First-principles data

* trigonal Ta5V5N12 (P321, no. 150): MACE-MPA-0 (machine-learned potential) (remark: without LO-TO splitting) top zone-centre optical mode 609 cm-1
* tetragonal Zr3TiN4 (I4/mmm, no. 139): DFT (PBEsol) volume per atom 11.3 Å³/atom
* orthorhombic BaAg2TiSe4 (I222, no. 23), -2% (001) biaxial strain: DFT (PBEsol) volume per atom 25.5 Å³/atom
* hexagonal YTe (P-6m2, no. 187), +0.75% (0001) biaxial strain: DFT (PBE) DOS within ~0.2 eV of E_F 1.369 states/eV per atom, ⟨v_F⟩ 2.644 10⁵ m/s, total energy per atom referenced to zero strain 0.891 meV/atom, mean in-plane stress (negative in compression) 0.732 GPa
* wurtzite InP (P63mc), +3% uniaxial strain along [0001]: PBE0 computed direct band gap 1.698 eV; vs measured: InP (P63mc): band gap 1.42 eV (nanostructure, 300 K, photoluminescence)
* cubic VW (Pm-3m, no. 221): DFT (PBEsol) DOS within ~0.4 eV of E_F 0.770 states/eV per atom
* ZnSn3S4 (R-3m), on the lattice of CdSn3S4: DFT (PBE) mean NN distance 2.853 angstrom, average of the 6 shortest interatomic distances from the Zn site 2.715 angstrom
* rhombohedral MgZn4O5 (R3m, no. 160), -1.5% (0001) biaxial strain: rigid-ion Morse (force field) total energy per atom referenced to zero strain 4.111 meV/atom, mean in-plane stress (negative in compression) -3.815 GPa
* monoclinic SnSi3CGe3 (Cm, no. 8): GFN1-xTB (tight binding) bulk modulus K 95 GPa
* monoclinic Sn2SSe3 (P2/m, no. 10), +2.4% (001) biaxial strain: HSE06@PBE computed band-gap energy 0.90 eV
* MnSe (Pmc21): DFT-LDA (remark: doubtful) computed band-gap energy 0.80 eV; vs measured: MnSe (NaCl type, Fm-3m): band gap 2.5 eV
* tetragonal RuFe2Pt (P4/mmm, no. 123): MACE-MPA-0 (machine-learned potential) (remark: not the ground state; without LO-TO splitting) top zone-centre optical mode 199 cm-1
* Al4PAs3 (Pmm2): LAK E_f -0.62 eV per atom
* monoclinic GeC (Cm, no. 8): DFT (PBEsol) volume per atom 12.3 Å³/atom
* PbCl2, atomically thin sheet, uniaxially strained by -0.5% along a shortest lattice vector: RPBE ionization energy 7.37 eV
* tetragonal Ca2CuO2Cl2 (I4/mmm, no. 139): DFT (PBEsol) volume per atom 15.6 Å³/atom; vs measured: volume 15.99 Å³/atom (diffraction)